First-principles data

At the r2SCAN level, tetragonal PbZnSnSe₄ (I4̄, No. 82) (-1% uniaxial strain along [001]) shows a lattice constant a of 5.697 Å, a lattice constant c of 13.52 Å, a density of 5.353 g/cm³, a mean distance to the nearest neighbour of 2.566 Å, a shortest distance from Zn to its first shell of neighbours of 2.491 Å and a longest distance from Zn to its first shell of neighbours of 2.491 Å. According to PBEsol, orthorhombic CrCoCl₄ (Cmmm, No. 65) (at 2 GPa) has a lattice constant a of 7.708 Å, a lattice constant b of 7.873 Å, a lattice constant c of 3.547 Å, a density of 3.899 g/cm³, a mean distance to the nearest neighbour of 2.335 Å and a mean distance from the Cl site to its 3 nearest neighbours of 2.353 Å. At the PBEsol level, rock-salt GeS (Fm3̄m, No. 225) shows a lattice constant a of 5.337 Å, a density of 4.574 g/cm³ and a mean distance to the nearest neighbour of 2.669 Å. When GeS (amorphous) is measured, the density is 3.31 g/cm³ (red-brown form, specific gravity). According to PBE, monoclinic Sn₄Ge₃ (C2/m, No. 12) (+1.2% biaxial strain in the (010) plane) has a lattice constant a of 13.61 Å, a lattice constant b of 4.289 Å, a lattice constant c of 6.817 Å, a density of 6.426 g/cm³, a mean distance to the nearest neighbour of 2.931 Å and a shortest distance from Sn to its first shell of neighbours of 2.953 Å. According to PBE, B11 TiCu (at 4 GPa) has a lattice constant a of 3.092 Å, a lattice constant c of 5.874 Å, a density of 6.589 g/cm³, a mean distance to the nearest neighbour of 2.581 Å, a shortest distance from Cu to its first shell of neighbours of 2.543 Å and a longest distance from Cu to its first shell of neighbours of 3.133 Å. When TiCu (γ, tetragonal, P4/nmm) at ambient pressure is measured, a = 3.108, c = 5.887 Å. When TiCu (amorphous) at ambient pressure is measured, the density is 6.25 g/cm³. According to PBE+U, orthorhombic Rb₂MnO₂ (Pbcn, No. 60) has a lattice constant a of 10.99 Å, a lattice constant b of 6.529 Å and a lattice constant c of 5.760 Å. According to PBEsol, Nd2O3 (P-3m1) (+1.5% biaxial strain in the (0001) plane) has a lattice constant a of 3.809 Å, a lattice constant c of 5.869 Å, a density of 7.575 g/cm³, a mean distance to the nearest neighbour of 2.357 Å, a shortest distance from O to its first shell of neighbours of 2.289 Å and a longest distance from O to its first shell of neighbours of 2.627 Å. Measurements on unstrained Nd2O3 (P-3m1) find a = 3.82, c = 5.98 Å (powder X-ray diffraction) and a density of 7.31 g/cm³. According to PBE, trigonal Sn₂GeTe₃ (P3̄m1, No. 164) has a lattice constant a of 4.424 Å, a lattice constant c of 10.86 Å, a density of 6.250 g/cm³ and a mean distance to the nearest neighbour of 3.108 Å. According to PBE, tetragonal Ta₄NiP (P4/mcc, No. 124) has a lattice constant a of 6.156 Å and a lattice constant c of 4.958 Å. According to PBEsol, trigonal Li₂SrSiO₄ (P3₁21, No. 152) (at 15 GPa) has a lattice constant a of 4.801 Å, a lattice constant c of 12.00 Å, a density of 4.025 g/cm³, a mean distance to the nearest neighbour of 1.780 Å, a shortest distance from Li to its first shell of neighbours of 1.827 Å and a longest distance from Li to its first shell of neighbours of 1.918 Å. Experiment gives Li2SrSiO4 (P3121) at ambient pressure a = 5.023, c = 12.457 Å. At the PBEsol level, orthorhombic PtPdSn₈ (C222, No. 21) (-1% uniaxial strain along [100]) shows a lattice constant a of 6.354 Å, a lattice constant b of 11.44 Å, a lattice constant c of 6.410 Å, a density of 8.919 g/cm³, a mean distance to the nearest neighbour of 2.780 Å and a shortest distance from Sn to its first shell of neighbours of 2.778 Å. At the rev-vdW-DF2 level, trigonal SnMoSe₄ (P3̄m1, No. 164) shows a lattice constant a of 3.530 Å, a lattice constant c of 25.30 Å, a density of 6.454 g/cm³ and a mean distance to the nearest neighbour of 2.660 Å. At the PBEsol level, rhombohedral Y₂Sc₃Al₂N₇ (R3m, No. 160) shows a lattice constant a of 3.171 Å, a lattice constant c of 54.25 Å, a density of 4.900 g/cm³, a mean distance to the nearest neighbour of 2.219 Å, a shortest distance from Y to its first shell of neighbours of 2.338 Å and a longest distance from Y to its first shell of neighbours of 2.344 Å. According to PBEsol, Y2Se2Te (I-4m2) has a lattice constant a of 4.327 Å, a lattice constant c of 17.57 Å, a density of 4.677 g/cm³ and a mean distance to the nearest neighbour of 2.784 Å. According to PBE, monoclinic Ga₈P₇Sb (Cm, No. 8) has a lattice constant a of 26.87 Å, a lattice constant b of 3.943 Å, a lattice constant c of 6.827 Å, a density of 4.255 g/cm³, a mean distance to the nearest neighbour of 2.397 Å and a β of the conventional cell of 104.7 °. At the rev-vdW-DF2 level, Ge2SbAuO5 (P3m1) shows a lattice constant a of 3.263 Å, a lattice constant c of 15.09 Å, a density of 6.491 g/cm³ and a mean distance to the nearest neighbour of 2.059 Å. At the PBEsol level, trigonal SnSi₇C₄Ge₄ (P3m1, No. 156) (at 20 GPa) (remark: doubtful: the cells may differ in a second way, such as a distortion that only some of them made, so their differences needn't come from the stated change) shows a lattice constant a of 2.905 Å, a lattice constant c of 28.40 Å, a density of 5.231 g/cm³, a mean distance to the nearest neighbour of 2.024 Å, a shortest distance from Ge to its first shell of neighbours of 2.371 Å and a longest distance from Ge to its first shell of neighbours of 2.646 Å. At the PBE+U level, orthorhombic CaMn₃Pt₄O₁₂ (Immm, No. 71) shows a lattice constant a of 7.708 Å, a lattice constant b of 7.745 Å and a lattice constant c of 7.750 Å. According to LDA, tetragonal Hg₂SnSe₄ (I4̄, No. 82) (-2% biaxial strain in the (001) plane) has a lattice constant a of 5.614 Å, a lattice constant c of 11.68 Å, a density of 7.540 g/cm³, a mean distance to the nearest neighbour of 2.575 Å, a shortest distance from Se to its first shell of neighbours of 2.548 Å and a longest distance from Se to its first shell of neighbours of 2.646 Å. Experiment gives unstrained Hg2SnSe4 (thiogallate (defect chalcopyrite), I-4) a = 5.78 Å and a density of 7.13 g/cm³ (calculated from lattice parameters, X-ray). At the PBE level, PbGe3Si2N8 (Pm) shows a lattice constant a of 7.993 Å, a lattice constant b of 3.108 Å, a lattice constant c of 8.157 Å, a density of 5.509 g/cm³, a mean distance to the nearest neighbour of 1.817 Å and a β of the conventional cell of 118.0 °. According to PBEsol, Li3N (P6/mmm) (-0.5% biaxial strain in the (0001) plane) has a lattice constant a of 3.591 Å, a lattice constant c of 3.851 Å, a density of 1.345 g/cm³, a mean distance to the nearest neighbour of 1.999 Å, a shortest distance from Li to its first shell of neighbours of 1.926 Å and a longest distance from Li to its first shell of neighbours of 2.073 Å. As measured, unstrained Li3N (P6/mmm) has a density of 1.28 g/cm³. As measured, unstrained Li3N (hexagonal, P6/mmm) has a = 3.658 Å. At the r2SCAN level, tetragonal Ba₂ZrTiO₆ (P4/mmm, No. 123) (+2% biaxial strain in the (110) plane) shows a lattice constant a of 5.810 Å, a lattice constant c of 4.209 Å, a density of 5.961 g/cm³, a mean distance to the nearest neighbour of 2.202 Å, a shortest distance from Ti to its first shell of neighbours of 1.952 Å and a longest distance from Ti to its first shell of neighbours of 2.105 Å. At the PBE level, VCo4Ni3Al18 (Cm) shows a lattice constant a of 12.27 Å, a lattice constant b of 4.053 Å, a lattice constant c of 15.52 Å and a β of the conventional cell of 106.0 °. According to PBEsol, RbSO2F (P21/m) has a lattice constant a of 4.727 Å, a lattice constant b of 5.928 Å, a lattice constant c of 7.114 Å, a density of 2.931 g/cm³, a mean distance to the nearest neighbour of 1.832 Å and a β of the conventional cell of 106.7 °. In the lab, it shows a = 7.175, b = 5.859, c = 4.842 Å (on the paper's own axes).